ZnAl2GeSe6 (P2) by r2SCAN+rVV10 -> heat of formation -0.8 eV atom⁻¹
MnZnGa (P4/nmm) by r²SCAN -> heat of formation 0.0 eV atom⁻¹
C14 NbMn2 by r²SCAN -> heat of formation -0.1 eV atom⁻¹ [experimental value: formation enthalpy = -45.2 kJ/mol (at 298 K, by drop calorimetry)]
GdRuO3 perovskite by r²SCAN -> average volume per atom 12 Å^3/atom